* Al6As5P in P31m: HSE computed smallest direct gap 2.528 eV
* TaSi(0001) surface in P6_3/mmc, 19.7 Å film: GGA-PBEsol (remark: doubtful: it includes the strain energy of another functional's geometry) surface energy 1.35 J/m²
* TaSi3C4 in Cm: r²SCAN lattice constant a 9.476 Å, lattice constant b 2.757 Å, lattice constant c 6.933 Å
* Al4GaSb5(100) surface in Imm2, 8.7 Å film: HSE electron affinity 3.88 eV
* monoclinic ZrO2 in P21/c, (010) surface, 10.5 Å film: rigid-ion Morse (force field) surface energy 3.87 J/m² [measured: ZrO2 (monoclinic, P21/c): mean surface energy = 3.4 J/m² (surface enthalpy, anhydrous surface, averaged over facets, calorimetry on nanoparticles)]
* GeCS4 in I-4, Al substituting for Ge, 1 in 5: LDA computed widest gap near the Fermi level 1.509 eV, computed gap between filled and empty levels 0.000 eV
* bcc V: GGA-PBEsol density of states within about 0.4 eV of the Fermi level 1.629 states/eV per atom
* BiSb3Se2Te4 in Pm, sheet, 1 layer: PBE+D3(BJ) mean distance to the nearest neighbour 2.942 Å, height between the outermost atoms 7.354 Å, lattice constant a 4.183 Å, lattice constant b 7.260 Å
* Ni2PdFe(100) surface in I4/mmm, 7.3 Å film: GGA-PBEsol mean distance to the nearest neighbour 2.476 Å, distance between the film's outermost nuclei 5.613 Å, shortest distance between two atoms 2.449 Å
* r-BN in R3m, two-dimensional crystal, 1 layer: LDA cleavage energy 0.16 J/m²
* Ga2AsI in Cm, two-dimensional crystal, 2 layers: rVV10 computed band gap 0.00 eV
* Cd6S5Se in P3m1, neutral missing sulfur atom (site 1 of 5), 36-atom cell: GGA-PBEsol mean outward shift of the defect site's first shell of neighbours -0.416 Å, largest shift of a host atom 0.702 Å
* BiSbTe3 in R3m, two-dimensional crystal, 2 layers: r2SCAN+rVV10 (remark: doubtful) electron affinity 4.25 eV
* beta-Ga2O3 in C2/m, (100) surface, 6.0 Å film: optB86b-vdW electron affinity 4.95 eV [measured: electron affinity = 4 eV (single crystal, (100) face, photoemission spectroscopy)]
* 3R-WS2 in R3m, sheet, 2 layers: vdW-DF-cx (remark: doubtful) electron affinity 3.94 eV
* ZrTa2C3 in P-3m1, (10-10) surface, 11.0 Å film: WC (remark: doubtful: it includes the strain energy of another functional's geometry) surface energy 4.05 J/m²
* laurionite-type HPbOBr(100) surface, 10.9 Å film: r²SCAN electron affinity 3.54 eV
* Te-I(0001) surface, 7.9 Å film: HSE06+D3(BJ) computed band gap 0.00 eV [measured: bulk Te (P3121): band gap = 0.33 eV (0 K)]
* Al2Ga3In3As8 in Pm: GGA-PBEsol volume 24.7 Å³ per atom
* Pb5Se3Te2(100) surface in C2/m, 12.7 Å film: GGA-PBEsol electron affinity 3.90 eV
* SnS2 in Fd-3m: WC computed smallest direct gap 1.168 eV [measured: SnS2 (CdI2 type, P-3m1): smallest direct gap = 2.88 eV (single crystal, forbidden direct transitions, optical absorption)]
* pyrite-type PdSb2(001) surface, 12.9 Å film: GGA-PBEsol surface energy 0.72 J/m²
* GaInS2, two-dimensional crystal: r²SCAN electron affinity 4.34 eV
* In2AlSb2As in P3m1, (11-20) surface, 8.9 Å film: GGA-PBE ionization potential 4.73 eV
* CrNa2O4 in Cmcm, nitrogen incorporated on the oxygen sublattice (3-fold site), 4.17% N: r²SCAN (remark: doubtful) change in volume per atom 0.512 %
* SiGe in P-3m1, lead incorporated on the germanium sublattice (site 2 of 3), 16.7% Pb: GGA-PBE computed gap between filled and empty levels 0.000 eV
* ZrHfO4(010) surface in Cmmm, 6.9 Å film: GGA-PBE computed smallest direct gap 3.661 eV
* Ru, (0001)-oriented film, about 11 Å thick, with Ir for the outermost Ru: BLYP work function 5.12 eV
* LaSiGeTaO8(100) surface in I-4m2, 10.4 Å film: GGA-PBE computed smallest direct gap 2.665 eV
* Mn2RuPtP2 in Pmn21, (100) surface, 3.6 Å film: GGA-PBEsol computed band gap 0.00 eV
* CaMgAsBr in Pmm2, Te substituting for As, 1 in 8: GGA-PBE substitution energy 0.06 eV
* osbornite (TiN), (110) face, 9.0 Å film: rVV10 (remark: doubtful: it includes the strain energy of another functional's geometry) surface energy 2.91 J/m²